[r2SCAN] rhombohedral TiCrC2 (space group R-3m) (remark: the magnetic order is undecided): net magnetization = 0.45 μB/atom
[r2SCAN+rVV10] SiTeS (space group C2/m): net magnetization = 0.00 μB/atom
[r2SCAN] orthorhombic Ba2PdSi3 (space group Fmmm): net magnetization = 0.00 μB/atom
[r2SCAN] MnSe (space group P63mc): net magnetization = 0.00 μB/atom
[r2SCAN+rVV10] hexagonal Cd(SH)Br (space group P63mc): net magnetization = 0.00 μB/atom
[r2SCAN] tetragonal CaGaAlSe4 (space group I-4): net magnetization = 0.00 μB/atom
[r2SCAN+U] trigonal ErCrTeO6 (space group P-31c) (remark: 4f moments left out): net magnetization = 0.00 μB/atom
[r2SCAN] BaMgIn3 (space group I-4m2): net magnetization = 0.00 μB/atom
[r2SCAN] monoclinic K4GaAl2Si3O12Br (space group Cc): net magnetization = 0.00 μB/atom
[r2SCAN+rVV10] Cs2RuCl6 (space group Fm-3m): net magnetization = 0.00 μB/atom
[r2SCAN] Zr3Rh3Ga (space group Cmcm): net magnetization = 0.00 μB/atom
[r2SCAN+U] ScTiO3 (space group R-3): net magnetization = 0.00 μB/atom
[r2SCAN] monoclinic Ag8Zn2Ga (space group C2/m): net magnetization = 0.00 μB/atom
[r2SCAN] monoclinic TiNb5C5 (space group C2/m): net magnetization = 0.00 μB/atom
[r2SCAN] tetragonal MnAu4 (space group I4/m): net magnetization = 0.87 μB/atom [experiment: saturation moment per atom = 0.82 μB (tetragonal Ni4Mo-type, 4 K, SQUID magnetometry)]
[r2SCAN] orthorhombic Cu2MgSiSe4 (space group Pmn21): net magnetization = 0.00 μB/atom
[r2SCAN+rVV10] tetragonal Fe2Zn (space group I4/mmm): net magnetization = 1.70 μB/atom
[HSE06+D3] orthorhombic Sb4Se3 (space group Pnma): net magnetization = 0.00 μB/atom
[r2SCAN] tetragonal CaAu3Si (space group P4/nmm): net magnetization = 0.00 μB/atom
[HSE06] orthorhombic Ba3WN4 (space group Pbca): net magnetization = 0.00 μB/atom
[B3LYP] B1 zinc oxide: net magnetization = 0.00 μB/atom [experiment: ZnO (P63mc): saturation moment per atom = 0.0045 μB (298 K, defect-induced magnetism, 480 nm thick film, maximum versus thickness; bulk is diamagnetic, SQUID magnetometry)]
[r2SCAN] CrWO4 (space group Cmmm): net magnetization = 0.00 μB/atom
[r2SCAN] orthorhombic Ti5Mo3 (space group Pmm2): net magnetization = 0.00 μB/atom
[r2SCAN] CaAg2Ge2 (space group I4/mmm): net magnetization = 0.00 μB/atom